DFT results

rhombohedral Cs<sub>3</sub>Al<sub>2</sub>GaBi<sub>3</sub>H<sub>3</sub> in R3; SevenNet-l3i5 (machine-learned potential); average volume per atom: 32 Å3/atom
orthorhombic In<sub>3</sub>Al<sub>2</sub>Sb<sub>5</sub> in Imm2; HSE06; average volume per atom: 33 Å3/atom
tetragonal ZnCdSn<sub>2</sub>Sb<sub>4</sub> in I-4; PBEsol; average volume per atom: 33 Å3/atom
monoclinic Al<sub>4</sub>Se<sub>3</sub>S<sub>3</sub> in Cm; HSE06+D3(BJ); average volume per atom: 20 Å3/atom
rhombohedral InGaSTe in R3m; r2SCAN+D3(BJ)-ATM+SOC; average volume per atom: 29 Å3/atom
monoclinic SiO<sub>2</sub> in C2/m; SevenNet-0 (machine-learned potential); average volume per atom: 9 Å3/atom [lab value: SiO2 (P3121): volume = 12.58 Å³/atom (diffraction)]
rhombohedral YInSe<sub>3</sub> in R3m; PET-MAD-S 1.6+D3(BJ) (machine-learned potential); average volume per atom: 29 Å3/atom
Ag8Ge in C2/m; GFN1-xTB (tight binding); average volume per atom: 19 Å3/atom
WMo3P6SbAs in Cm; PBEsol; average volume per atom: 15 Å3/atom
Mg6Hg4SeSTe8 in Pm, No. 6; HSE06; average volume per atom: 33 Å3/atom
Cu2ZnGeS2TeSe in P1; HSE06; average volume per atom: 22 Å3/atom
ZrRhIn in Amm2; PBEsol; average volume per atom: 18 Å3/atom
columbite TiO<sub>2</sub>; r2SCAN+rVV10; average volume per atom: 10 Å3/atom [lab value: TiO2 (P42/mnm): volume = 10.39 Å³/atom (300 K, diffraction)]
hexagonal CsZnAs in P-6m2; HSE06; average volume per atom: 31 Å3/atom
orthorhombic Fr<sub>3</sub>RbCu<sub>3</sub>Ag in Fmmm; r²SCAN; average volume per atom: 41 Å3/atom
rhombohedral ScCuOS in R-3m; r²SCAN; average volume per atom: 14 Å3/atom
tetragonal MgZnO<sub>2</sub> in P-4m2; r²SCAN; average volume per atom: 12 Å3/atom
W4ReS9Te in Cm, No. 8; rVV10; average volume per atom: 20 Å3/atom
orthorhombic Ti<sub>6</sub>CrIr<sub>5</sub> in Cmmm; r²SCAN; average volume per atom: 15 Å3/atom
cubic PtPS in P2<sub>1</sub>3; r2SCAN+D3(BJ); average volume per atom: 16 Å3/atom
trigonal Zr<sub>3</sub>TaW<sub>8</sub> in P3m1; HSE06; average volume per atom: 18 Å3/atom
monoclinic Mg<sub>3</sub>Rh<sub>2</sub>Zn<sub>4</sub> in C2/m; r²SCAN; average volume per atom: 15 Å3/atom
orthorhombic Ni<sub>3</sub>Sn<sub>2</sub>In in Cmcm; r²SCAN; average volume per atom: 17 Å3/atom
TiAlV2C4 in C2/m; MACE-MPA-0 (machine-learned potential); average volume per atom: 9 Å3/atom